Computed values

With DFT-r2SCAN, we obtain for Ag3Bi [#59] a formation energy per atom of 0.1 eV atom⁻¹. Calculations on TaAlSn [Imma] with RPA@r²SCAN yield a formation energy per atom of 0.0 eV atom⁻¹. Calculations on Mo3Al5 [#65] with DFT-r2SCAN yield a formation energy per atom of -0.2 eV atom⁻¹. Calculations on NiCu2Zn [#123] with DFT-PBEsol yield a formation energy per atom of -0.1 eV atom⁻¹. Calculations on InGa2SbAs2 [#8] with DFT (LDA) yield a formation energy per atom of -0.2 eV atom⁻¹. Calculations on InSe [Pnnm] with PET-OMat-S (machine-learned potential) yield a formation energy per atom of -0.5 eV atom⁻¹. As measured, InSe (R3m) has a formation enthalpy of -118 kJ/mol, or -0.611 eV per atom (at 298 K). Calculations on Rb2LaBiS4 [P2/m] with DFT-r2SCAN yield a formation energy per atom of -1.6 eV atom⁻¹. Calculations on W3NbC2Si2 [#156] with PET-OMat-S (machine-learned potential) yield a formation energy per atom of -0.1 eV atom⁻¹. Calculations on K2WO4 [#121] with DFT-r2SCAN yield a formation energy per atom of -2.3 eV atom⁻¹. Experiment gives K2WO4 (monoclinic, C2/m) a formation enthalpy of -1580 kJ/mol. Calculations on Hf2TiS4Se2 [#8] with DFT (LDA) yield a formation energy per atom of -1.5 eV atom⁻¹. Calculations on NbAgRu [#194] with DFT-PBEsol yield a formation energy per atom of 0.4 eV atom⁻¹. With DFT-HSE06, we obtain for MoFeIr2 [I-4m2] a formation energy per atom of 0.3 eV atom⁻¹.